First-principles data

PdAuSn8 [C222], (010) surface, 17.3 Å film
functional: r2SCAN
work function: 4.1 eV

hafnium titanium selenide (Hf2TiSe6) [C2/m], two-dimensional (2D) nanosheet, 1-layer-thick film
functional: LDA
work function: 5.5 eV

ordered Zr0.5Ti0.5N [C2/m], (010) slab, d_slab = 14.0 Å
functional: PBEsol
work function: 2.8 eV

carborundum [P6_3/mmc], (11-20) slab, d_slab = 8.6 Å
functional: revPBE
work function: 5.0 eV
measured: SiC (phase not stated): work function = 3.5 eV (apparent (Richardson) work function, thermionic emission)

GeAlAsSe [P4/mmm], (110) slab, d_slab = 8.2 Å
functional: PBE
work function: 4.1 eV

epsilon-tantalum(III) nitride [P-62m], (10-10) slab, d_slab = 6.0 Å
functional: PBE
work function: 3.7 eV
measured: TaN (phase not stated): work function = 4.3 eV (film, approximate, gate metal)

B20 ruthenium monosilicide, (001) slab, d_slab = 11.8 Å
functional: PBEsol
work function: 4.7 eV

WSTe [R3m], two-dimensional (2D) nanosheet, 2L
functional: LDA
remark: doubtful
work function: 5.9 eV

LaRhSi3 [I4mm], (100) surface, 6.4 Å film
functional: rev-vdW-DF2
work function: 4.1 eV

NaCl-type cadmium monosulfide, (110) slab, d_slab = 9.5 Å
functional: PBE
work function: 4.9 eV
measured: CdS (wurtzite, P63mc): work function = 4.4 eV (n-type)

rocksalt hafnium(III) nitride, (001) slab, d_slab = 15.9 Å
functional: PBE
work function: 2.3 eV
measured: HfN (Fm-3m): work function = 3.7 eV

Sn3S5Se, I-on-S substitution (site 1 of 2) in a sheet, 20% I-doped
functional: PBE
remark: doubtful
work function: 4.8 eV

TaNbCN [R3m], (11-20) slab, d_slab = 7.9 Å
functional: PBE
work function: 3.9 eV

alpha-manganous sulfide, (001) slab, d_slab = 20.4 Å
functional: PBE
remark: not the ground state
work function: 4.1 eV

HfSnSe4 [I41/a], (001) surface, 13.7 Å film
functional: PBEsol
work function: 5.7 eV

NaCl-type aluminium arsenide, (110) slab, d_slab = 13.0 Å
functional: PBEsol
work function: 4.8 eV

gamma''-iron mononitride, (110) slab, d_slab = 9.0 Å
functional: r2SCAN
work function: 5.1 eV

B2 nickel monoaluminide [Pm-3m], (110) slab, d_slab = 16.2 Å
functional: LDA
work function: 4.9 eV
measured: work function = 4.81 eV (CsCl structure (B2), (110) face, photoemission low-energy cutoff)

indium monobismuthide [P6_3/mmc], (11-20) slab, d_slab = 6.5 Å
functional: r2SCAN
work function: 4.6 eV

AlB2-type CrB2 [P6/mmm], (11-20) surface, 7.4 Å film
functional: PBEsol
work function: 5.6 eV
measured: CrB2 (hexagonal, P6/mmm): work function = 3.4 eV

Ni-Pt compound NiPt [R-3m], (10-10) slab, d_slab = 3.9 Å
functional: PBE
work function: 5.2 eV

cupric selenide, slab cut parallel to the (110) plane, ≈8 Å thick, Se → Te substitution at the outermost Se sites
functional: r2SCAN
work function: 5.3 eV

Ti-Ag-In compound Ti2AgIn [P4mm], (110) slab, d_slab = 7.0 Å
functional: optB88-vdW
work function: 4.1 eV

WVSeS3, two-dimensional (2D) nanosheet
functional: PBE
remark: doubtful
work function: 5.5 eV